Calculated properties

- LuH2 (Fm-3m), on the lattice of LaH2: PET-OMat-S (machine-learned potential) G_VRH 29.39 GPa, Young's modulus (Voigt–Reuss–Hill average) 57.68 GPa, second-order elastic constant C11 56.20 GPa, second-order elastic constant C12 -0.30 GPa, second-order elastic constant C44 30.18 GPa, Hill-averaged Poisson ratio -0.019
- tetragonal potassium acid fluoride: DFT-PBEsol G_VRH 15.03 GPa, Young's modulus (Voigt–Reuss–Hill average) 38.47 GPa, second-order elastic constant C11 52.36 GPa, second-order elastic constant C12 25.19 GPa, second-order elastic constant C13 15.06 GPa, second-order elastic constant C33 48.63 GPa
- RuWN (P4/nmm): PET-OMAD-S (machine-learned potential) G_VRH 132.8 GPa, Young's modulus (Voigt–Reuss–Hill average) 350.7 GPa, second-order elastic constant C11 644.0 GPa, second-order elastic constant C12 216.5 GPa, second-order elastic constant C13 189.8 GPa, second-order elastic constant C33 485.4 GPa
- B2AsSb (P-4m2), (100) biaxial strain, ε = +2%: DFT-PBEsol G_VRH 97.56 GPa, Young's modulus (Voigt–Reuss–Hill average) 222.7 GPa, strain-induced change in total energy 11.22 meV per atom, half-trace of the in-plane stress tensor (compression negative) 5.617 GPa, Hill-averaged Poisson ratio 0.141
- 2H-copper aluminum dioxide (P6_3/mmc): DFT-PBEsol G_VRH 83.10 GPa, Young's modulus (Voigt–Reuss–Hill average) 216.7 GPa, second-order elastic constant C11 302.5 GPa, second-order elastic constant C12 77.67 GPa, second-order elastic constant C13 96.66 GPa
- strontium (Fm-3m): PET-OMAD-S (machine-learned potential) G_VRH 6.41 GPa, Young's modulus (Voigt–Reuss–Hill average) 16.25 GPa, second-order elastic constant C11 14.97 GPa, second-order elastic constant C12 9.98 GPa, second-order elastic constant C44 11.80 GPa, Hill-averaged Poisson ratio 0.267 [lab value: shear modulus 6.03 GPa, Young's modulus 16 GPa (fcc), C11 14.7 GPa (single crystal, 298 K), C12 9.9 GPa (single crystal, 298 K), C44 9.9 GPa (from measured phonon spectra), Poisson's ratio 0.28 (α (A1), 298 K)]
- sodium iodide (Fm-3m): DFT-PBE G_VRH 8.31 GPa, Young's modulus (Voigt–Reuss–Hill average) 21.07 GPa, second-order elastic constant C11 29.48 GPa, second-order elastic constant C12 7.88 GPa, second-order elastic constant C44 6.97 GPa, Hill-averaged Poisson ratio 0.267 [lab value: shear modulus 8.59 GPa, Young's modulus 22 GPa, C11 30.3 GPa (NaCl type, single crystal, 298 K), C12 9.12 GPa (single crystal, 300 K), C44 7.42 GPa (NaCl type, single crystal, 298 K), Poisson's ratio 0.272 (NaCl structure, polycrystal, 298 K, Voigt-Reuss-Hill average of single-crystal constants, from single-crystal elastic constants)]
- HgCdSeTe (P3m1): DFT-PBEsol G_VRH 13.51 GPa, Young's modulus (Voigt–Reuss–Hill average) 36.86 GPa, second-order elastic constant C11 63.87 GPa, second-order elastic constant C12 38.33 GPa, second-order elastic constant C13 31.80 GPa, second-order elastic constant C33 76.92 GPa